Calculated properties

SiSn (space group R-3m); DFT-LDA; mean atomic volume 26.0 A^3/atom
Mo2Fe (space group P-3m1), ordered, space group P-3m1, 67% unlike pairs; EAM (force field); mean atomic volume 14.4 A^3/atom
SnZnSSe (space group P3m1); DFT-LDA; C13 15.80 GPa; C33 34.93 GPa; C44 14.24 GPa; Voigt-Reuss-Hill Poisson ratio ν_VRH 0.253; speed of sound (longitudinal, polycrystalline) 3.468 km/s; transverse sound velocity v_t of the polycrystalline aggregate 1.995 km/s
Al4Se3S (space group P3m1), (0001)-plane biaxial strain: +0.8%; r2SCAN+rVV10; electron effective mass 0.48 m0
H2NbSbO6 (space group R-3); SevenNet-0 (machine-learned potential); formation energy from the elements -1.44 eV per atom
V3S4 (space group C2/m), no spin; DFT (PBEsol); calculated energy gap 0.00 eV
Na2AlBC2 (space group P-6m2), at 4 GPa; DFT (PBEsol); unit-cell edge length a 3.135 Å; unit-cell parameter c 8.375 Å; ρ_calc 2.510 g/cc; nearest-neighbor distance averaged over all atoms 2.100 Å; shortest C–neighbor distance in the first coordination shell 1.810 Å; largest C–ligand distance in the first coordination shell 1.810 Å
Ruddlesden–Popper FeSr2O3F, (001) plane strained biaxially by +1%, remaining dimensions unchanged; DFT (r2SCAN) (remark: doubtful); DOS near E_F (about ±0.4 eV) 0.107 states/eV per atom; degree of spin polarisation around E_F -40.76 %
HfTi2CrN4 (space group P2/m); DFT-LDA; net magnetic moment μ 0.13 μ_B/atom
Ti2Zr (space group P6/mmm), (0001)-plane biaxial strain: +1.5%; SevenNet-0 (machine-learned potential); min. optical phonon freq. at Γ (imag. as negative) -56.38 cm⁻¹
MgPbO2, sheet, -1.5% biaxial strain in its plane; RPBE (remark: doubtful); electron affinity 1.51 eV
orthorhombic SiS2; PBE+D3(BJ) (remark: without LO-TO splitting); highest phonon wavenumber at q = 0 (without LO–TO splitting) 612 cm⁻¹; vs measured: highest zone-centre phonon 630 cm⁻¹ (bulk chain structure of edge-sharing tetrahedra, Raman)
AlGaNP (space group P3m1); MACE-MPA-0 (machine-learned potential); formation energy from the elements -0.50 eV per atom
HgCs2Cl4 (space group P21); HSE06@PBE; calculated minimum vertical band gap 4.356 eV
Nb2AsP (space group Cm); LAK (remark: doubtful: it includes the strain energy of another functional's geometry); formation energy from the elements -0.81 eV per atom
ReSSe (space group R3m); PW91; N(E_F) 0.701 states/eV per atom; average v_F 3.734 10⁵ m/s